DFT results

According to vdW-DF-cx, Co3Sn2S2 (R-3m, #166) (FM) has a V/N of 15.2 Å³/atom. In experiments on Co3Sn2S2 (R-3m), the volume is 15.54 Å³/atom (diffraction).